According to GGA-PBEsol, CsAg2I3 (space group Immm) has an incompressibility of 22 GPa.
At the LDA level, RhZn2In (space group I-4m2) shows a formation energy from the elements of -0.26 eV atom⁻¹.
At the MACE-MPA-0 (machine-learned potential) level, CuSc2InN (space group P4/mmm) (remark: without LO-TO splitting) shows a highest phonon wavenumber at q = 0 (without LO–TO splitting) of 357 cm-1.
According to GGA-PBEsol, TaWTi (space group Amm2) has an incompressibility of 204 GPa.
At the r2SCAN+D3(BJ) level, BiSb3S4Te2 (space group Cm) shows a computed bandgap energy of 0.79 eV.
At the HSE06 level, Co4SiGe (space group Imma) (remark: doubtful) shows a formation energy from the elements of -0.14 eV atom⁻¹.
At the r2SCAN+rVV10 level, WMo2Se2Te4 (space group P3m1) (+2% (0001) biaxial strain, out-of-plane dimension fixed) shows a strain energy of 10.58 meV atom⁻¹ and an avg. in-plane stress (+ = tension) of 3.310 GPa.
At the rVV10 level, Mo3S3Se2Te (space group P3m1) shows a unit cell dimension a of 3.328 angstrom, a unit-cell edge length c of 19.33 angstrom, a crystal density of 5.995 g/cm^3 and a mean distance to the closest neighbouring atom of 2.522 angstrom.
At the DD-r2SCANH level, KCuCdS2 (space group Cmme) shows a computed bandgap energy of 3.74 eV.
According to HSEsol, Zn2Sc6O (space group Fm-3m) (on the lattice of Mg2Sc6O) has a computed bandgap energy of 0.00 eV.
According to PET-OMat-S (machine-learned potential), La4SnS3 (space group I4/mmm) has a Hill-averaged shear modulus G_H of 34.36 GPa, a Hill Young's modulus E_H of 87.86 GPa, a C11 of 151.3 GPa, a C12 of 20.57 GPa, a C13 of 21.43 GPa and a C33 of 166.0 GPa.
According to OFR2, Sr2ScAlO6 (space group Fm-3m) has a density of states within about 0.2 eV of the Fermi energy of 0.782 states/eV per atom.
According to HISS, 3R-tantalum(IV) selenide (space group R3m) (at 2 gigapascals) has a computed bandgap energy of 0.00 eV. In the lab, TaSe2 (R3m) at ambient pressure shows a band gap of 0 eV (a metal, no gap).
According to PET-OMat-S (machine-learned potential), silver tantalate (AgTaO3) (space group R-3c) has a cell volume per atom of 12.4 Å3/atom. In the lab, AgTaO3 (R3c) shows a volume of 12.10 Å³/atom (diffraction).
According to WC, SrMg4Sc (space group F-43m) has a Poisson's ratio (Voigt–Reuss–Hill average) of 0.260, a v_L (polycrystal) of 5.143 km/s, a speed of sound (shear waves, polycrystal) of 2.929 km/s and a Θ_D (elastic) of 326.1 K.
At the vdW-DF-cx level, Ga3B2NAs4 (space group R3m) shows a computed bandgap energy of 0.00 eV.
According to HSE06, Sc3InN4 (space group I4/mmm) has a computed direct band gap of 1.793 eV.
At the HSE03+SOC level, PtCdAgZn (space group P4mm) (on the lattice of PtAuAgZn) (remark: doubtful) shows a Fermi-surface average of v_F of 9.892 10⁵ m/s.
According to r2SCAN+SOC, BaCaGa (space group P-1) has a density of states within about 0.4 eV of the Fermi energy of 0.711 states/eV per atom.
At the MVS level, InGaSe3 (space group P2_1/m) shows a hole effective mass (harmonic mean over directions) of 0.670 m₀.
At the r2SCAN+rVV10 level, Si2Br (space group R-3m) (remark: doubtful: two programs disagree under rev-vdW-DF2) shows a κ_L,c(300 K) of 1.145 W/m-K.
According to PET-OMAD-S+D3(BJ) (machine-learned potential), alpha-lithium iodate (under biaxial strain of +0.8% in the (0001) plane) has a cell volume per atom of 12.2 Å3/atom. Experiment gives unstrained LiIO3 (P63) a volume of 13.44 Å³/atom (diffraction).
At the BLYP level, BaPtCd3 (space group I4mm) shows a C33 of 67.79 GPa, a C44 of 21.18 GPa, a Poisson's ratio (Voigt–Reuss–Hill average) of 0.338, a v_L (polycrystal) of 3.058 km/s, a speed of sound (shear waves, polycrystal) of 1.513 km/s and a Θ_D (elastic) of 167.3 K.
At the r²SCAN level, TaAsO5 (space group P4/nmm) (ε = -3.6% along [110], all other strain components zero) (remark: without LO-TO splitting) shows a highest phonon wavenumber at q = 0 (without LO–TO splitting) of 1062 cm-1.